[HSE06] AgMgUS₄ (Imma): calculated min. direct gap = 1.88 eV
[HSE06] Na2AgBr2Cl (I4/mmm): calculated min. direct gap = 4.74 eV, calculated band-gap energy (incl. SOC) = 3.58 eV
[HSE06] Mn3Ga2O8 (C2/m): calculated min. direct gap = 3.04 eV
[r²SCAN+rVV10] Cs6Cl5F (C2/m): calculated min. direct gap = 5.44 eV
[HSE06] Sb₂S₆O₂₁ (P-1): calculated min. direct gap = 6.06 eV, calculated band-gap energy (incl. SOC) = 5.80 eV, calculated SOC-corrected minimum direct gap = 5.86 eV
[HSE06] Na₂CuO₂ (Immm): calculated min. direct gap = 2.40 eV
[HSE06] LiAgInF6 (P42nm): calculated min. direct gap = 2.64 eV
[HSE06] Pa₂IBr₈ (C2/m): calculated min. direct gap = 0.82 eV
[HSE06] CoTa2S5 (Cmcm): calculated min. direct gap = 0.78 eV
[HSE06] K2In2RuO6 (C2/m): calculated min. direct gap = 1.93 eV
[r²SCAN+rVV10] C11H8N2 (Fdd2): calculated min. direct gap = 3.15 eV
[HSE06] SrCdTi₂O₆ (C2/c): calculated min. direct gap = 5.01 eV, calculated band-gap energy (incl. SOC) = 4.77 eV
[HSE06] HgSiPH (P3m1): calculated min. direct gap = 2.00 eV, calculated band-gap energy (incl. SOC) = 1.27 eV, calculated SOC-corrected minimum direct gap = 1.93 eV
[HSE06] TlBa₄SbO₈ (Cmmm): calculated min. direct gap = 3.74 eV, calculated band-gap energy (incl. SOC) = 3.27 eV, calculated SOC-corrected minimum direct gap = 3.73 eV
[HSE06] Sr2GaBr (P21/m): calculated min. direct gap = 0.21 eV, calculated band-gap energy (incl. SOC) = 0.09 eV, calculated SOC-corrected minimum direct gap = 0.21 eV
[r²SCAN+rVV10] K₃TlU₂Te₆ (C2/m): calculated min. direct gap = 0.52 eV, calculated band-gap energy (incl. SOC) = 0.43 eV
[HSE06] C₁₀H₉CdNO₈ (P-1): calculated min. direct gap = 4.17 eV, calculated band-gap energy (incl. SOC) = 4.12 eV
[HSE06] Ra₂PaAmO₆ (Fm-3m): calculated min. direct gap = 3.29 eV
[HSE06] perovskite-type CdGeO₃: calculated min. direct gap = 2.94 eV, calculated band-gap energy (incl. SOC) = 2.94 eV
[HSE06] Cs₃PdF₅ (P4/mbm): calculated min. direct gap = 4.73 eV, calculated band-gap energy (incl. SOC) = 4.60 eV, calculated SOC-corrected minimum direct gap = 4.62 eV
[HSE06] Tl₂CdMnF₆ (Fm-3m): calculated min. direct gap = 3.49 eV, calculated band-gap energy (incl. SOC) = 3.25 eV
[HSE06] defect stannite ZnIn₂Se₄: calculated min. direct gap = 1.81 eV, calculated band-gap energy (incl. SOC) = 1.66 eV, calculated SOC-corrected minimum direct gap = 1.66 eV; vs experimental value: ZnIn2Se4 (I-42m): band gap = 1.82 eV (film, 293 K, optical absorption)
[HSE06] MgFeF₆ (P-1): calculated min. direct gap = 2.27 eV
[GW (G0W0@r²SCAN)] Mg₃PN (P4/mbm): calculated min. direct gap = 2.66 eV, quasi-particle pole strength at the valence band top = 0.77, spectral weight of the quasiparticle peak at the CBM = 0.80
[r2SCAN] TlCaF5 (C2/c): calculated min. direct gap = 4.04 eV, calculated band-gap energy (incl. SOC) = 4.02 eV
[HSE06] Ca₂MgTcO₆ (P2₁/c): calculated min. direct gap = 1.42 eV
[r2SCAN] BaWN₃ (P1): calculated min. direct gap = 1.52 eV, calculated band-gap energy (incl. SOC) = 1.10 eV
[HSE06] SrInPuCl₆ (P-31c): calculated min. direct gap = 3.28 eV
[GW (G0W0@r²SCAN)] ZrGeTe₄ (Cmc2₁): calculated min. direct gap = 0.89 eV, quasi-particle pole strength at the valence band top = 0.75, spectral weight of the quasiparticle peak at the CBM = 0.74, calculated band-gap energy (incl. SOC) = 0.68 eV, calculated SOC-corrected minimum direct gap = 0.79 eV; vs experimental value: optical gap = 0.5 eV (roughly, an indirect gap, at room temperature, from a Tauc plot, on bulk flakes)
[r²SCAN+U+rVV10] TlMoHBr₆ (C2): calculated min. direct gap = 0.69 eV, calculated band-gap energy (incl. SOC) = 0.59 eV
[HSE06] Y3IrO6 (R-3): calculated min. direct gap = 3.85 eV, calculated band-gap energy (incl. SOC) = 3.64 eV, calculated SOC-corrected minimum direct gap = 3.64 eV
[HSE06] K₃CaNi₂F₉ (P-3m1): calculated min. direct gap = 6.56 eV